BaPbSn2O6 (space group P4/mmm, tetragonal), biaxially strained by -1.6% in the (001) plane by DFT (PBE) => electron effective mass m* 0.22 mₑ
ScGaN2 (space group R-3m), +3% uniaxial strain along [11-20], other dimensions held by DFT-LDA => hole eff. mass (directional harmonic avg.) 0.590 mₑ
B2 LuAu (space group Pm-3m, cubic) by AM05 => V/N 21.0 Å3/atom [measured: volume = 21.35 Å³/atom (diffraction)]
Sr2HfZrO6 (space group P4/mmm, tetragonal), fixed Sr2HfTiO6 cell by DFT (PBEsol) => mean nearest-neighbor separation 2.159 angstrom, mean Zr-site bond distance (CN = 6) 2.005 angstrom